r2SCAN meta-GGA gives tetragonal Mg6Zn2TeSe2S5 in No. 115 a volume of 23.8 Å³/atom.
r2SCAN meta-GGA gives hexagonal Sc3InB4 in No. 187 a volume of 13.2 Å³/atom.
r2SCAN meta-GGA predicts that cubic FeNi3Si8 in No. 221 has a volume of 12.8 Å³/atom.
DFT (PBEsol) predicts that hexagonal Sc3AlO2 in No. 194 has a volume of 13.8 Å³/atom.
r2SCAN meta-GGA predicts that PaHfN2 in P4/mmm has a volume of 13.5 Å³/atom.
r2SCAN meta-GGA predicts that tetragonal BaAcFe2O5 in No. 123 has a volume of 13.9 Å³/atom.
r2SCAN meta-GGA gives rhombohedral Zr2Al4C5 in No. 166 a volume of 12.0 Å³/atom. In experiments on Zr2Al4C5 (R3m), the volume is 11.86 Å³/atom (diffraction).
r2SCAN meta-GGA predicts that tetragonal HfRu2PtIn2 in No. 123 has a volume of 16.9 Å³/atom.
r2SCAN meta-GGA predicts that Mn2VAl in Fm-3m has a volume of 13.9 Å³/atom.
r2SCAN meta-GGA predicts that monoclinic TlY2BiTa2O12 in No. 13 has a volume of 12.8 Å³/atom.
r2SCAN meta-GGA predicts that rhombohedral Ti2ReN in No. 166 has a volume of 12.5 Å³/atom.
r2SCAN meta-GGA gives rhombohedral BiMgZnInO6 in No. 146 a volume of 11.9 Å³/atom.
r2SCAN meta-GGA predicts that tetragonal Li3Ga3Te2S4 in No. 122 has a volume of 22.9 Å³/atom.
r2SCAN meta-GGA predicts that Zr3NbO in Pm-3m has a volume of 18.1 Å³/atom.
r2SCAN meta-GGA gives L12 trititanium aluminide a volume of 16.6 Å³/atom. In the lab, Ti3Al (P63/mmc) shows a volume of 16.72 Å³/atom (300 K, diffraction).
r2SCAN meta-GGA gives orthorhombic Tl2Ge2O7 in No. 74 a volume of 11.2 Å³/atom.
r2SCAN meta-GGA gives hexagonal YGa2 in No. 191 a volume of 20.8 Å³/atom. Experiment gives it a volume of 21.10 Å³/atom (diffraction).
r2SCAN meta-GGA gives tetragonal V2ReCo in No. 123 a volume of 13.0 Å³/atom.
r2SCAN meta-GGA gives Ti3P in Pnma a volume of 15.5 Å³/atom.
r2SCAN meta-GGA gives tetragonal LaCoSi in No. 129 a volume of 20.2 Å³/atom.
r2SCAN meta-GGA predicts that tetragonal Ti2Ir5Ga in No. 123 has a volume of 14.3 Å³/atom.
r2SCAN meta-GGA gives hexagonal ThTa3Ni2 in No. 191 a volume of 19.0 Å³/atom.
r2SCAN meta-GGA gives 4H-ZnS in P63mc a volume of 19.6 Å³/atom. When it is measured, the volume is 19.81 Å³/atom (4-layer polytype, diffraction).
r2SCAN meta-GGA gives tetragonal Hf4Ga2N in No. 123 a volume of 17.1 Å³/atom.